crystal; space group; case; functional; result; observed
Sr2RuNbO6; C2/m; -2% uniaxial strain along [010]; DFT-PBEsol; "distance from niobium to the furthest atom in its first coordination sphere 1.982 angstrom; ⟨ε_⊥⟩ 0.626 %"; -
trigonal Cs3Sb2Cl9; P321; -2.25% biaxial strain in the (11-20) plane; DFT-PBE; "unit-cell edge length a 7.740 angstrom; c-axis length 9.275 angstrom; density ρ 3.240 g/cm^3; mean NN distance 2.842 angstrom; d_min(Cs–first shell) 3.698 angstrom; distance from cesium to the furthest atom in its first coordination sphere 4.319 angstrom"; unstrained Cs3Sb2Cl9 (P321): a = 7.633, c = 9.345 Å (diffraction)
LaBiAl2O6; R32; -1% biaxial strain in the (0001) plane; DFT-r2SCAN; "strain energy 3.173 meV atom⁻¹; mean in-plane normal stress in the tension-positive convention -4.766 GPa"; -
AuAgSn3; C2; +1.2% shear strain between [001] and [010]; DFT-PBE; calculated band gap 0.00 eV; -